Computed values

Q: What does PBEsol give for wurtzite GaSb [P63mc]?
A: The volume is 28.6 Å³ per atom.

Q: What does LDA give for Pt2S2SeTe [Cm] (-2% uniaxial strain along [100])?
A: The lattice constant a is 11.21 Å, the lattice constant b is 3.751 Å, the lattice constant c is 6.432 Å, the density is 9.699 g/cm³, the mean distance to the nearest neighbour is 2.450 Å and the shortest distance from Te to its first shell of neighbours is 2.623 Å.

Task: estimate the PBEsol result for tetragonal TaHfC2 [P4/mmm].
Answer: energy of formation -0.87 eV per atom

When Al0.75Ga0.25N (alloy, wurtzite, P63mc) is measured, the band gap is 5.25 eV (film, 300 K, deep-UV photoluminescence).
Q: What does GLLB-SC give for GaAl3N4 [P3m1]?
A: The calculated smallest direct gap is 5.041 eV.